First-principles data

L12 Pt3Cu (space group Pm-3m, No. 221) was studied in HISS (remark: doubtful), where its electronic density of states near the Fermi level (within about 0.4 eV) equals 0.499 states/eV per atom.
Within PBEsol, strontium rhodium silicide (SrRhSi3) (space group I4mm, No. 107) is found to have a lowest ω_opt(Γ) (< 0 if imaginary) of 142.3 1/cm, a phonon-limited basal-plane resistivity at room temperature of 27.87 uOhm cm, a phonon-limited resistivity along the c axis at room temperature of 23.04 uOhm cm, an electron-phonon coupling parameter of 0.482 and an electronic MFP λ_e (T = 300 K) of 7.083 nm.
In the lab, PbC2N2S2 (C2/c) shows a volume of 18.62 Å³/atom (diffraction). Within rVV10, PbC2N2S2 (space group P-1, No. 2) is found to have a mean atomic volume of 19.1 Å^3/atom.
Within LDA, SrPtAl3 (space group I4mm) is found to have an electronic density of states near the Fermi level (within about 0.2 eV) of 0.453 states/eV per atom.
GaAlB2P4 (space group Pm, No. 6) ((100) in-plane biaxial strain of -0.8%) was studied in r²SCAN, where its lowest ω_opt(Γ) (< 0 if imaginary) equals 94.66 1/cm.
When TiO2 (P42/mnm) is measured, a = 4.584, c = 2.953 Å (rutile) and the density is 4.23 g/cm³ (rutile, from specific gravity). Within r²SCAN, rutile TiO2 is found to have a unit-cell edge length a of 4.597 angstrom, a lattice constant c of 2.954 angstrom, a density of 4.250 g/cc and an average nearest-neighbor distance of 1.948 angstrom.
Within LDA, GeGa2O4 (space group Ama2, No. 40) is found to have an average electron effective mass of 1.03 m_0.
the Co-Ni-Sn compound Co2NiSn3 (space group C2/m, No. 12) was studied in LDA, where its calculated band gap equals 0.00 eV.
Within PBEsol, K2NiF4-type Rb2ZnF4 (space group I4/mmm, No. 139) is found to have a lowest ω_opt(Γ) (< 0 if imaginary) of 75.09 1/cm, an average high-frequency dielectric constant of 2.337, a long-wavelength index of refraction (isotropic average) of 1.529 and an optical birefringence (extraordinary minus ordinary) of -0.012.
In6As5Sb (space group P-4m2, No. 115) was studied in PET-OMat-S (machine-learned potential), where its mean atomic volume equals 30.8 Å^3/atom.
Y6InBiC2 (space group Fm-3m) was studied in PBEsol, where its formation energy from the elements equals -0.65 eV atom⁻¹.
potassium thallium barium bromide (KTlBa2Br6) (space group R3, No. 146) was studied in HSE06, where its lowest ω_opt(Γ) (< 0 if imaginary) equals 34.64 1/cm.
the Nb-W compound NbW5 (space group P-3m1, No. 164) was studied in HSE06, where its electronic density of states near the Fermi level (within about 0.2 eV) equals 0.270 states/eV per atom, its polycrystalline shear modulus in the Voigt-Reuss-Hill approximation equals 147.3 GPa, its Hill-averaged Young's modulus equals 380.5 GPa, its second-order elastic constant C11 equals 491.3 GPa, its second-order elastic constant C12 equals 207.5 GPa and its second-order elastic constant C13 equals 214.1 GPa.
Within HSE06, Ba2CN2Br2 (space group C2/m, No. 12) is found to have a calculated band gap of 4.99 eV.
YSn (space group Cmcm) was studied in mBEEF, where its mean atomic volume equals 27.3 Å^3/atom.
brownmillerite Sr2In2O5 (space group Ima2) was studied in DSH, where its calculated minimum direct band gap equals 3.603 eV.
gallium aluminum phosphide (GaAlP2) (space group R-3m, No. 166) ((0001) in-plane biaxial strain of +3%) was studied in LDA, where its E_strain equals 19.84 meV atom⁻¹ and its mean in-plane stress σ_∥ (positive = tensile) equals 5.012 GPa.
Hf2N2Se (space group Immm, No. 71) was studied in MVS (remark: doubtful), where its average electron effective mass equals 0.45 m_0.
Within SevenNet-0+D3(BJ) (machine-learned potential), barium copper oxide (BaCu2O2) (space group I41/amd, No. 141) ([001], [100] shear strain component = +2.25%) is found to have an E_strain of 0.509 meV atom⁻¹ and a τ of 0.444 GPa.
Within HSE06, cadmium beryllium telluride (Cd4BeTe5) (space group R3m, No. 160) (uniaxial ε_[0001] = +2%, ε_⊥ = 0) is found to have a calculated band gap of 1.60 eV.
calcium sulfide (Ca6S5) (space group C2/m, No. 12) was studied in HSE06, where its calculated band gap equals 0.91 eV.
Within r2SCAN+D3(BJ), AuGaTe2 (space group P1) (-1% biaxial strain in the (001) plane) is found to have a unit-cell edge length a of 4.295 angstrom, a b-axis length of 7.423 angstrom, a lattice constant c of 8.203 angstrom, a density of 7.453 g/cc, an average nearest-neighbor distance of 2.573 angstrom and a shortest Au–neighbor distance in the first coordination shell of 2.499 angstrom.
Within MS-B86bl, the Sr-Mg-Au compound SrMgAu2 (space group P4/mmm, No. 123) is found to have a mean atomic volume of 22.9 Å^3/atom.
Within PET-MAD-S 1.6 (machine-learned potential), CsRbGeBr3Cl (space group I4mm, No. 107) (remark: doubtful: the cell and its end members may not have kept one structure) is found to have a mixing energy relative to CsRbGeBr4 and CsRbGeCl4 in the I4mm structure of 13.89 meV atom⁻¹.